First-principles data

Compound & Space group & System & Method & Remark & Result & measured \\
\hline
CdCl2 (cadmium chloride) & No. 166 & - & LDA & - & volume per atom 23 Å³ per atom & volume = 24.94 Å³/atom (diffraction) \\
Ba2SrTi3O9 & P4mm & neutral Ba vacancy (site 2 of 2), 30-atom cell & PBE & doubtful: the moment doesn't fit the electron count, so bands are partly filled on this k-mesh & total magnetic moment per cell 1.604 μB; largest local spin magnetic moment μ_spin 0.133 μB & - \\
Ni6TlAlN2 & No. 123 & neutral boron at an interstitial site (B_i), 40-atom cell & PBEsol & - & largest atomic shift in the host crystal 1.328 angstrom & - \\
Au2O3 (gold(III) oxide) & No. 43 & (010) surface, 9.6 Å film & r²SCAN & - & CBM depth below vacuum 6.3 eV & - \\
Hf5Al2C3 & No. 166 & niobium on the hafnium site (Nb_Hf) (site 3 of 3), 6.67% Nb & vdW-DF & - & electronic density of states near the Fermi level (within about 0.4 eV) 0.289 states/eV per atom & - \\
PtCu3 & No. 47 & (110) surface, 4.3 Å film & PBE & - & surface energy per unit area 1.4 J m⁻² & - \\
ordered W0.5Mo0.5Se1.75Te0.25 & No. 6 & two-dimensional crystal, 1 layer & HSEsol & doubtful & CBM depth below vacuum 3.7 eV & - \\
ordered Mg0.2Zn0.8S & No. 160 & - & PBE & - & softest optical mode frequency at q = 0 (negative if unstable) 44.93 cm-1 & - \\